B3 aluminum arsenide; r2SCAN-L (remark: without LO-TO splitting); highest-frequency Γ mode without LO–TO splitting: 354 cm^-1; vs experimental value: highest zone-centre phonon = 363 cm⁻¹ (zinc blende, Raman)
CoSn-type PbRh; r2SCAN+rVV10; V/N: 20.7 Å³ per atom; vs experimental value: volume = 20.61 Å³/atom (diffraction)
wurtzite magnesium telluride; OFR2; theoretical minimum direct energy gap: 2.85 eV; vs experimental value: band gap = 3.49 eV (β, wurtzite, direct)
yellow-phase cesium tin iodide; HSEsol; ΔE$_f$: -1.02 eV per atom
Bi12TiO20 (I23); HSE06+D3; lattice constant a: 10.058 Å; vs experimental value: a = 10.176 Å (γ, bcc sillenite)
lithium oxide (Fm$\bar{3}$m); r2SCAN+D3; isotropic shear modulus: 81.1 GPa; Young's modulus of a randomly oriented polycrystal: 188 GPa; isotropic transverse contraction ratio: 0.160; single-crystal elastic constant C11: 228 GPa; single-crystal elastic constant C12: 24.7 GPa; single-crystal elastic constant C13: 24.7 GPa; vs experimental value: Young's modulus = 140 GPa (ceramic), C11 = 202 GPa (300 K, inelastic neutron scattering), C12 = 21.5 GPa (300 K, inelastic neutron scattering)
vacancy-ordered double perovskite Cs2TeBr6 (Fm-3m), on the r2SCAN+rVV10 structure; QSGW; theoretical minimum direct energy gap: 4.26 eV
chalcopyrite copper gallium sulfide (I$\bar{4}$2d); BLYP (remark: the highest of several in any direction); ω$_{LO}$(Γ): 340 cm^-1
Ca3Ga3TaSi2O14 (P321); r2SCANh; single-crystal elastic constant C33: 235 GPa; single-crystal elastic constant C44: 34.2 GPa; single-crystal elastic constant C66: 42.5 GPa; vs experimental value: C33 = 227.3 GPa (296 K, at constant electric field), C44 = 39.02 GPa (4.2 K, ultrasonic pulse-echo), C66 = 38.3 GPa (4.2 K, ultrasonic pulse-echo)
full-Heusler SnHfRu$_2$; HSEsol; theoretical VBM–CBM gap: 0.34 eV
SrGa2O4 (P21/c); B3LYP; lattice constant a: 8.479 Å; unit cell dimension b: 9.112 Å; cell parameter along the c axis: 10.823 Å; angle between the a and c axes: 94.21 °
GaMnFe$_2$ (Fm$\bar{3}$m); OFR2; lattice constant a: 5.617 Å
Eu3S4 (I-43d); B3LYP; theoretical VBM–CBM gap: 0.00 eV; vs experimental value: optical gap = 1.7 eV (Th3P4 type, optical absorption edge)
Ca3Fe2Si3O12 (Ia-3d); r2SCAN+D4; μ$_{spin}$(Fe): 3.99 μB
vacancy-ordered double perovskite cesium hexabromostannate; RPBE; lattice constant a: 11.847 Å; vs experimental value: a = 10.77 Å (powder, diffraction)
hcp zinc (P6$_3$/mmc); GGA-PBE (remark: the same as without the splitting, since it has no polar mode); highest Γ-point phonon frequency including LO-TO splitting: 132 cm^-1